DFT results

Ga4CdP4S [R3m]
functional: r²SCAN
volume: 21.1 Å³/atom

Al3AgPr [I4mm], +1.5% isotropic strain within the (100) plane
functional: PET-OMat-S (machine-learned potential)
volume: 21.2 Å³/atom

HfSn3SSe7 [Cm]
functional: r2SCAN+rVV10
volume: 25.9 Å³/atom

WNb2HfC4 [R3m]
functional: PBEsol
volume: 11.1 Å³/atom

ZrPt6Cu [P4/mmm], at 16 GPa
functional: r2SCAN+rVV10
volume: 14.4 Å³/atom

Cu2Pd7 [C2/m]
functional: PBEsol
volume: 13.9 Å³/atom

GaAlAu2O4 [R-3m]
functional: PET-OMat-S (machine-learned potential)
volume: 12.0 Å³/atom

AuTi4C2As [P-6m2], uniaxial [11-20] strain of +4.5%
functional: SOGGA11
volume: 14.2 Å³/atom

AlCoIrMn [P4_2/mmc]
functional: r²SCAN
volume: 12.7 Å³/atom

Zn4HfSc3 [P4/mmm]
functional: HSE06
volume: 18.6 Å³/atom

PtMo [Pmma], +3% isotropic strain within the (001) plane
functional: r²SCAN
volume: 15.7 Å³/atom

C9H9ClO3 [P2_1], pressure: 0.5 GPa
functional: rVV10
volume: 9.6 Å³/atom
experiment: C9H9ClO3 (P21) at ambient pressure: volume = 10.29 Å³/atom (122 K, diffraction)

Cd2Hg3S5 [R-3m]
functional: r²SCAN
volume: 20.9 Å³/atom

Ir2Ru4Ti3Hf3 [P4/mmm]
functional: PBEsol
volume: 15.5 Å³/atom

BiCaSe2Br [C2/m], -1.5% isotropic strain within the (001) plane
functional: MACE-MPA-0+D3(BJ) (machine-learned potential)
volume: 28.7 Å³/atom

HgCa2O2I2 [C2/m]
functional: LAK
volume: 25.8 Å³/atom